| Compound | Symmetry | Case | Method | Remark | Result | expt. |
|---|---|---|---|---|---|---|
| WMoO6 | Pc | substitutional vanadium on the W site, on 1 of 4 sublattice sites | r²SCAN+rVV10 | doubtful: the cells may differ in a second way, such as a distortion that only some of them made, so their differences needn't come from the stated change | calculated width of the largest electronic gap close to EF 1.581 eV | - |
| Ba2TiSnO6 | Fm-3m | Va(O)^{0} center, 30-site supercell | HSEsol | - | calculated width of the largest electronic gap close to EF 2.935 eV; calculated energy separation between the highest filled and lowest empty states 2.935 eV | - |
| Ba3SnTi2O9 | Cmm2 | - | DFT-PBE | - | calculated width of the largest electronic gap close to EF 2.480 eV; calculated energy separation between the highest filled and lowest empty states 2.480 eV | - |
| SnGe2Si3N8 | C2 | - | HSE06@PBE | - | calculated width of the largest electronic gap close to EF 3.793 eV; calculated energy separation between the highest filled and lowest empty states 3.793 eV | - |
| TiSnS2Se2 | P3m1 | neutral S-on-Sn antisite, 24-atom cell | r²SCAN+D3(BJ) | - | calculated width of the largest electronic gap close to EF 0.414 eV; calculated energy separation between the highest filled and lowest empty states 0.414 eV | - |
| Ca3AsSb | Pmm2 | La(Ca) center (6-fold site), -1% biaxial strain in the (001) plane (indexed on the ordered cell), 8.33% La doping | DFT-HSE06 | - | calculated width of the largest electronic gap close to EF 0.658 eV; calculated energy separation between the highest filled and lowest empty states 0.000 eV; net magnetic moment of the simulation cell (spin only) 1 μ_B; largest local magnetic moment (spin contribution) 0.057 μ_B | - |
| beta-Ge3N4 | P63/m | neutral N vacancy (site 1 of 2), 28-atom cell | PBE+D3 | - | calculated width of the largest electronic gap close to EF 1.238 eV; calculated energy separation between the highest filled and lowest empty states 0.000 eV | - |
| Cd2SeSO8 | Pm | - | PBE0@PBE | - | calculated width of the largest electronic gap close to EF 4.829 eV; calculated energy separation between the highest filled and lowest empty states 4.829 eV | - |
| SnPtS4 | P3m1 | S(Pt)^{0} center, 24-site supercell | HSE06@PBE | doubtful: the step to a band edge, which was taken from another method's bands, may not hold here | calculated width of the largest electronic gap close to EF 0.695 eV; calculated energy separation between the highest filled and lowest empty states 0.695 eV | - |
| PbB2GeO6 | R-3 | Zn substituting for B, 1 of 8 replaced | AM05 | doubtful: a missing or small moment may come from starting with too little spin, or none | calculated width of the largest electronic gap close to EF 3.338 eV; calculated energy separation between the highest filled and lowest empty states 0.000 eV | - |
| In8TeSSe6 | P3m1 | neutral S-on-Se antisite (site 4 of 6), 48-atom cell | PBEsol0 | - | calculated width of the largest electronic gap close to EF 1.555 eV; calculated energy separation between the highest filled and lowest empty states 1.555 eV | - |
| BiSi15 | P1 | middle pair | GFN1-xTB (tight binding) | - | calculated width of the largest electronic gap close to EF 0.210 eV; calculated energy separation between the highest filled and lowest empty states 0.000 eV | - |
| Li2CuO2 | Immm | F substituting for O, 25% F | PBE0 | doubtful | calculated width of the largest electronic gap close to EF 1.089 eV | - |
| PbB2SiO6 | R-3 | In(Pb) center, on 1 of 4 sublattice sites | DFT-PBE | - | calculated width of the largest electronic gap close to EF 2.445 eV; calculated energy separation between the highest filled and lowest empty states 0.265 eV | - |
| InGa2N3 | P6_3mc | C(N) center (next to 1 Ga and 3 In), on 1 of 18 sublattice sites | DFT (LDA) | doubtful: the moment doesn't fit the electron count, so bands are partly filled on this k-mesh | calculated width of the largest electronic gap close to EF 0.232 eV; calculated energy separation between the highest filled and lowest empty states 0.000 eV | - |
| Na2Sr2CS | P-6 | - | DFT-HSE06 | - | calculated width of the largest electronic gap close to EF 0.566 eV; calculated energy separation between the highest filled and lowest empty states 0.566 eV | - |
| 2H-SiGe | - | Ar(i)^{0} center, 36-site supercell | DFT (LDA) | - | calculated width of the largest electronic gap close to EF 0.325 eV; calculated energy separation between the highest filled and lowest empty states 0.325 eV | Si0.5Ge0.5 (alloy, amorphous): optical gap = 1.43 eV (film, hydrogenated a-Si,Ge:H, about 50 at.% Ge, magnetron sputtered, Tauc plot) |
| W3MoS4Se4 | Pm | Se(W)^{0} center (site 1 of 3), 24-site supercell | DFT (LDA) | - | calculated width of the largest electronic gap close to EF 0.269 eV; calculated energy separation between the highest filled and lowest empty states 0.000 eV | - |
| ScGaAl2N4 | Pm | O(N) center (next to 1 Al, 2 Ga and 1 Sc), +1.6% biaxial strain in the (001) plane ({10-10} of the parent hexagonal lattice), 25% O doping | DFT-HSE06 | - | calculated width of the largest electronic gap close to EF 1.754 eV; calculated energy separation between the highest filled and lowest empty states 0.000 eV; net magnetic moment of the simulation cell (spin only) 0.952 μ_B; largest local magnetic moment (spin contribution) 0.155 μ_B | - |
| alpha-Ga2O3 | - | Sn(Ga) center, on 1 of 16 sublattice sites | r²SCAN+rVV10 | - | calculated width of the largest electronic gap close to EF 2.933 eV; calculated energy separation between the highest filled and lowest empty states 0.000 eV | undoped Ga2O3 (α, corundum, R-3c): band gap = 5.1 eV |
| 2H-WSe2 | P6_3/mmc | biaxially strained by +4.5% in the (0001) plane | DFT (LDA) | - | calculated width of the largest electronic gap close to EF 0.668 eV; calculated energy separation between the highest filled and lowest empty states 0.668 eV | unstrained WSe2 (2H, P63/mmc): band gap = 1.3 eV (time-resolved ARPES) |
| MgCdSe2 | I-42d | Sb(Se) center, on 1 of 16 sublattice sites | DFT-PBEsol | doubtful | calculated width of the largest electronic gap close to EF 0.648 eV | - |
| Na2Cu2TeO6 | C2/m | - | PBE0+D4 | - | calculated width of the largest electronic gap close to EF 4.690 eV; calculated energy separation between the highest filled and lowest empty states 4.690 eV; largest local magnetic moment (spin contribution) 0.738 μ_B | - |
| rutile TiO2 | - | - | RPBE | - | calculated width of the largest electronic gap close to EF 1.869 eV; calculated energy separation between the highest filled and lowest empty states 1.869 eV | band gap = 3.03 eV (rutile) |
| Ge3Si3N8 | P-6 | Cu(i)^{0} center, 28-site supercell | DFT (LDA) | - | calculated width of the largest electronic gap close to EF 2.277 eV; calculated energy separation between the highest filled and lowest empty states 0.000 eV | - |
| GeSi2N4 | Pm | - | DFT (LDA) | - | calculated width of the largest electronic gap close to EF 3.817 eV; calculated energy separation between the highest filled and lowest empty states 3.817 eV | - |
| chalcopyrite BeSiAs2 | I-42d | - | DFT-PBEsol | - | calculated width of the largest electronic gap close to EF 0.872 eV; calculated energy separation between the highest filled and lowest empty states 0.872 eV | - |
| GaTe | - | neutral Te-on-Ga antisite in a sheet, 36-atom cell | PBE+D3 | - | calculated width of the largest electronic gap close to EF 0.484 eV; calculated energy separation between the highest filled and lowest empty states 0.000 eV | - |
| α-CsCl | Pm-3m | Va(Cl)^{0} center, 32-site supercell | DFT-r2SCAN | - | calculated width of the largest electronic gap close to EF 4.572 eV; calculated energy separation between the highest filled and lowest empty states 0.824 eV | undoped CsCl (Pm-3m): band gap = 8.1 eV |
| Pb3SSeTe | P3m1 | neutral S-on-Se antisite, 24-atom cell | DFT-PBE | - | calculated width of the largest electronic gap close to EF 0.583 eV; calculated energy separation between the highest filled and lowest empty states 0.583 eV | - |
| MoF3 | R-3c | - | DFT-PBEsol | - | calculated width of the largest electronic gap close to EF 1.495 eV; calculated energy separation between the highest filled and lowest empty states 1.495 eV | - |
| M'-YTaO4 | P2/c | Y(Ta)^{0} center, 24-site supercell | HSE06@PBE | - | calculated width of the largest electronic gap close to EF 4.215 eV; calculated energy separation between the highest filled and lowest empty states 1.439 eV; net magnetic moment of the simulation cell (spin only) 2 μ_B; largest local magnetic moment (spin contribution) 0.313 μ_B | undoped YTaO4 (P2/c): band gap = 5.1 eV (powder, absorption edge and luminescence excitation) |